Computed values

## B3P2Sb [Cmc2_1], in the B3P2As lattice
r²SCAN results
mean distance to the closest neighbouring atom: 1.935 Å
⟨d_NN⟩ (Sb site, 4-fold coordination): 2.150 Å

## Bi2Au3PS6 [P-3m1]
PBE results
remark: doubtful
DOS near E_F (about ±0.4 eV): 0.254 states/eV per atom

## Cu2CoTi [P4mm]
PBE results
remark: doubtful
DOS near E_F (about ±0.2 eV): 0.546 states/eV per atom

## ZrSiO4 [P-42_1m]
PBEsol results
cell volume per atom: 10.2 Å^3/atom
experimental value: ZrSiO4 (I41/amd): volume = 10.90 Å³/atom (diffraction)

## SnBa5O6, two-dimensional (2D) nanosheet
HSE06@PBE results
calculated minimum direct band gap: 1.600 eV

## CaTeO3 [P21/m]
PBEsol results
calculated band gap: 2.83 eV

## InGa3AlN5 [Imm2]
PBE results
electron effective mass: 0.14 m0

## TaVSe4 [Cmmm]
PBE results
mass density: 6.631 g/cm3
mean distance to the closest neighbouring atom: 2.516 Å
a: 8.666 Å
cell parameter along the b axis: 8.861 Å
length of lattice vector c: 3.573 Å
⟨d_NN⟩ (V site, 6-fold coordination): 2.520 Å

## CrHfO2 [P321]
PBEsol results
DOS near E_F (about ±0.4 eV): 0.444 states/eV per atom
spin polarization ratio near the Fermi energy: 66.69 %

## CrAl5 [P6322], +0.75% biaxial strain in the (0001) plane
PBE results
ε_⊥ (normal to the (0001) plane): -0.326 %

## FeCoB [Pbcm]
LAK results
DOS near E_F (about ±0.4 eV): 0.481 states/eV per atom
spin polarization ratio near the Fermi energy: -47.21 %
maximum spin magnetic moment on a single atom: 2.642 μ_B

## SiSn [I-4m2]
GFN1-xTB (tight binding) results
cell volume per atom: 18.9 Å^3/atom

## Sr2NbTiO6 [P4/mmm], -1% uniaxial strain along [001]
PBEsol results
cell volume per atom: 12.5 Å^3/atom

## corundum-type Ti2O3, ε_biax = +1% in the (10-10) plane, all other strains zero
PBEsol results
remark: doubtful
DOS near E_F (about ±0.2 eV): 0.424 states/eV per atom

## ordered Ba0.75Ca0.25F2 [Pm-3m]
LDA results
calculated minimum direct band gap: 5.842 eV

## Hf2LaNaO6 [P4/mmm]
SevenNet-l3i5 (machine-learned potential) results
Hill-averaged shear modulus G_H: 80.49 GPa
E_Hill: 208.6 GPa
elastic modulus C11: 317.1 GPa
elastic modulus C12: 70.97 GPa
elastic modulus C13: 105.4 GPa
elastic modulus C33: 338.5 GPa